We ran rev-vdW-DF2 on ordered Sn0.5Ge0.5O (space group #129) ([100] axis strained uniaxially by +2%) (remark: without LO-TO splitting) and found that its top zone-centre optical mode is 518 1/cm. We ran HSE06 on Cs2KRhCl6 (space group #225) and found that its calculated lowest direct band-gap energy E_dir is 3.447 eV. When MgMn2Se2Te (space group #44) is calculated with PET-OMat-S (machine-learned potential) (remark: not the ground state), the ΔEf is -0.6 eV/atom. We ran r2SCAN+D3(BJ) on CuSiO3 (copper(II) metasilicate) (space group #51) ((001) in-plane biaxial strain of +0.5%) (remark: not the ground state) and found that its longest O bond length in the first coordination shell is 1.664 Å and its εzz (z normal to the (001) plane) is -0.674 %. We ran r2SCAN+rVV10 on LaNiAl2 (space group Cmcm) and found that its ΔEf is -0.6 eV/atom. We ran r2SCAN on ZrNbCSn (space group #164) and found that its atomic volume is 17 Å3/atom. When BaZrAsPO8 (space group Cm) (-1.6% biaxial strain in the (001) plane) is calculated with r2SCAN, the longest Zr bond length in the first coordination shell is 2.103 Å and the εzz (z normal to the (001) plane) is 1.089 %. When LiRuF6 (space group #149) is calculated with r2SCAN, the effective mass of electrons is 5.95 m_0. When BaRhO6I (space group #149) ([11-20]–[0001] shear strain: +2.25%) is calculated with r2SCAN, the calculated VBM–CBM gap is 2.1 eV. When BaSrAl3GaO8 (space group P3) is calculated with PBEsol+D3 (remark: doubtful: it includes the strain energy of another functional's geometry), the energy of mixing ΔE_mix (reference states: BaSrAl4O8 and BaSrGa4O8, both in space group P-31m) is 1.179 meV per atom. When Co2NiIn2 (space group R3m) (on the lattice of Co2NiAl2) is calculated with r2SCAN+rVV10, the net magnetic moment μ is 0.5 μB/atom. When W2Co6Al3Cu (space group #107) is calculated with r2SCAN, the atomic volume is 12 Å3/atom. When TaMo5 (space group #10) ([100] axis strained uniaxially by -2%) is calculated with WC, the DOS within ~0.2 eV of EF is 0.508 states/eV per atom, the strain energy is 6.145 meV per atom and the uniaxial stress (tension positive) is -6.240 GPa. We ran SevenNet-0 (machine-learned potential) on YAlO3 (yttrium monoaluminate) (space group #167) and found that its atomic volume is 10 Å3/atom. As measured, YAlO3 (P63/mmc) has a volume of 12.34 Å³/atom (diffraction). We ran PBEsol+D3(BJ) on PbZn3Se4 (space group #160) (remark: doubtful: it includes the strain energy of another functional's geometry) and found that its ΔEf is -0.4 eV/atom. When BaAu2Sn2 (space group #139) is calculated with r2SCAN, the atomic volume is 27 Å3/atom. Experimentally, BaAu2Sn2 (P4/nmm) has a volume of 25.76 Å³/atom (273 K, diffraction).